Computed values

compound & symmetry & system & method & remark & result & observed \\
\hline
S$_4$Se$_2$Sn$_2$Zr & P3m1 & $\mathrm{S_{Se}}$ (q = 0) defect (next to 3 Sn), supercell of 36 atoms & DFT (LDA) & - & computed maximum bandgap in the neighbourhood of the Fermi energy 0.383 eV; computed electronic gap between occupied and empty levels 0.383 eV & - \\
In$_2$SSe & R3m & $\mathrm{Te_{Se}}$ defect, 1 out of 7 & HSE06@PBE & - & computed maximum bandgap in the neighbourhood of the Fermi energy 1.038 eV; computed electronic gap between occupied and empty levels 1.038 eV & - \\
corundum-type chromia & - & - & HSEsol & - & computed maximum bandgap in the neighbourhood of the Fermi energy 4.351 eV; computed electronic gap between occupied and empty levels 4.351 eV; maximum spin magnetic moment on a single atom 2.363 μB & band gap 3.3 eV (mostly optical), ordered moment 2.76 μB (for Cr, extrapolated to 0 K) \\
MoS$_5$Se$_3$W$_3$ & Cm & $\mathrm{Bi_{Se}}$ defect (site 1 of 3), 1 out of 6 & HSEsol & - & computed maximum bandgap in the neighbourhood of the Fermi energy 1.010 eV; computed electronic gap between occupied and empty levels 0.000 eV & - \\
indium gallium aluminum arsenide In$_2$Ga$_3$Al$_2$As$_7$ & P1 & - & DFT-PBEsol & - & computed maximum bandgap in the neighbourhood of the Fermi energy 0.446 eV; computed electronic gap between occupied and empty levels 0.446 eV & - \\
cadmium zinc tungsten oxide CdZnW$_2$O$_8$ & P2 & $\mathrm{V_{O}}$ (q = 0) defect (site 1 of 4), supercell of 24 atoms & DFT (LDA) & - & computed maximum bandgap in the neighbourhood of the Fermi energy 1.362 eV; computed electronic gap between occupied and empty levels 1.362 eV & - \\
As$_2$Ga$_4$PSb & Pmm2 & - & rev-vdW-DF2 & - & computed maximum bandgap in the neighbourhood of the Fermi energy 0.205 eV; computed electronic gap between occupied and empty levels 0.205 eV & - \\
matlockite (ClFPb) & - & $\mathrm{V_{F}}$ (q = 0) defect, supercell of 24 atoms & DFT-PBEsol & doubtful & computed maximum bandgap in the neighbourhood of the Fermi energy 2.429 eV; computed electronic gap between occupied and empty levels 0.143 eV & undoped ClFPb (P4/nmm): band gap 5.2 eV (single crystal, reflection spectroscopy) \\
3R-CuLaO$_2$ & - & $\mathrm{V_{O}}$ (q = 0) defect, biaxially strained by -1.5% in the (0001) plane (ordered-cell indices), supercell of 28 atoms & DFT-HSE06 & - & computed maximum bandgap in the neighbourhood of the Fermi energy 2.201 eV; computed electronic gap between occupied and empty levels 2.201 eV & - \\
copper indium gallium sulfide Cu$_2$InGaS$_4$ & I$\bar{4}$ & - & DFT-PBE & - & computed maximum bandgap in the neighbourhood of the Fermi energy 0.276 eV; computed electronic gap between occupied and empty levels 0.276 eV & - \\
tungsten molybdenum telluride W$_3$MoTe$_8$ & Pmm2 & $\mathrm{Mo_{W}}$ (q = 0) defect (site 2 of 3), supercell of 24 atoms & HSE06@PBE & - & computed maximum bandgap in the neighbourhood of the Fermi energy 1.168 eV; computed electronic gap between occupied and empty levels 1.168 eV & - \\
Al$_2$AsP & Pm & - & DFT-HSE06 & - & computed maximum bandgap in the neighbourhood of the Fermi energy 2.051 eV; computed electronic gap between occupied and empty levels 2.051 eV & - \\